Within DFT-PBE, LiPSe2 (Cc) is found to have a CBM effective mass of 0.38 m0.
intermetallic InCuSn₂ (Pmma) was studied in SevenNet-l3i5 (machine-learned potential), where its modulus of rigidity (Hill average) equals 7.32 GPa and its E_Hill equals 20.48 GPa.
Zn₄S₃Te (Cm) was studied in DFT-PBEsol, where its calculated smallest direct gap equals 0.812 eV.
titanium niobium aluminum carbide (TiNb₃Al₂C₂) (P3m1) ((0001)-plane biaxial strain: +2.4%) was studied in PET-MAD-S 1.6 (machine-learned potential), where its atomic volume equals 15 Å^3/atom.
Experiment gives unstrained SiC (6H, P63mc) an electron mass of 0.61 m_e. Within WC, 2H-silicon carbide (P6₃mc) (-1.5% [0001] uniaxial strain, lateral dimensions fixed) is found to have a CBM effective mass of 0.35 m0.
barium antimonide (BaSb₂) (P2₁/m) ((001)-plane biaxial strain: -1.5%) was studied in DFT-r2SCAN, where its unit cell dimension a equals 5.139 Å, its b-axis length equals 4.345 Å, its lattice parameter c equals 9.781 Å, its ρ_calc equals 5.883 g/cm^3, its average nearest-neighbor distance ⟨d_NN⟩ equals 3.116 Å and its minimum first-shell distance around Sb equals 2.892 Å.
Within vdW-DF-C09, barium lead tin oxide (BaPbSn₂O₆) (P4/mmm) is found to have a CBM effective mass of 0.21 m0.
Experiment gives unstrained ZrO2 (P42/nmc) a volume of 11.16 Å³/atom (diffraction). Within DFT (LDA), zirconium dioxide (P4₂/nmc) (uniaxially strained by +1.2% along [110]) is found to have an atomic volume of 11 Å^3/atom.
Measurements on Ti6O (P-31m) find a = 5.13, c = 4.74 Å (diffraction). Within DFT-PBEsol, Ti6O (P-31m) is found to have a unit cell dimension a of 5.050 Å, a lattice parameter c of 4.691 Å, a ρ_calc of 4.859 g/cm^3 and an average nearest-neighbor distance ⟨d_NN⟩ of 2.071 Å.
Within PBEsol+D3(BJ), Zn₂PCl (P3m1) is found to have a lowest zone-centre optic mode frequency (negative when imaginary) of 58.80 cm-1.
Within PBE+U, strontium thallium manganese oxide (Sr₃TlMnO₆) (C2/c) is found to have a ΔE_f of -2.5 eV atom⁻¹.
Within DFT-PBEsol, cubic double perovskite Sr₂GaSbO₆ (biaxially strained by +2% in the (110) plane, cell otherwise fixed) is found to have a CBM effective mass of 0.17 m0.
Pd₅SiSn (R3m) was studied in PET-MAD-S 1.6 (machine-learned potential), where its ΔE_f equals -0.4 eV atom⁻¹.
TlF (Pm-3m) was studied in DFT-PBEsol, where its harmonic average of the effective mass of holes over crystal directions equals 0.206 m0.
lead tin oxide (PbSnO₂) (P4mm) (uniaxially strained by -1% along [001]) was studied in PBE+D3, where its CBM effective mass equals 0.27 m0.
Sc2CO5 (Imm2) was studied in DFT-r2SCAN (remark: doubtful: it includes the strain energy of another functional's geometry), where its ΔE_f equals -2.7 eV atom⁻¹.